Crystal  Space group  Case  experimental value  Theory  Remark  ω<sub>max</sub>(Γ) [cm^-1]
Co2Ag2AlP  P3m1  -  -  SevenNet-l3i5 (machine-learned potential)  without LO-TO splitting  422
wurtzite CdS  P63mc  +2% biaxial strain in the (0001) plane, other dimensions held  CdS (F-43m): highest zone-centre phonon = 246 cm⁻¹ (film, 4.1 nm, 100 K, in situ resonant Raman)  GGA-PBEsol  without LO-TO splitting  281
Ba<sub>2</sub>ZrTaO<sub>6</sub>  P4/mmm  -  -  MACE-MPA-0 (machine-learned potential)  without LO-TO splitting  562
AlSb  -  -  highest zone-centre phonon = 319 cm⁻¹ (infrared reststrahlen reflectivity)  GGA-PBEsol  without LO-TO splitting  311